Computed values

DFT (r2SCAN) gives HfTaPd₂Si₄ (space group Pm) a volume per atom of 15.9 Å³/atom.
DFT (PBEsol) gives SiGe (space group Cm) a volume per atom of 21.4 Å³/atom.
PET-OMAD-S (machine-learned potential) gives CSi3 (space group P-4m2) (at 9 GPa) a volume per atom of 13.7 Å³/atom.
DFT (PBEsol) gives Fe2Co3Pd3 (space group R-3m) a volume per atom of 12.5 Å³/atom.
DFT (PBE) gives ZrCoGa₄ (space group Cmcm) a volume per atom of 16.1 Å³/atom.
PET-OMat-S (machine-learned potential) predicts that Zr2SnPtS8 (space group C2/m) has a volume per atom of 23.2 Å³/atom.
MACE-MPA-0 (machine-learned potential) predicts that Co (space group Fm-3m) has a volume per atom of 10.9 Å³/atom. As measured, it has a volume of 11.17 Å³/atom (diffraction).
DFT (PBEsol) predicts that Cu₇AuIn₄ (space group P2/m) has a volume per atom of 15.0 Å³/atom.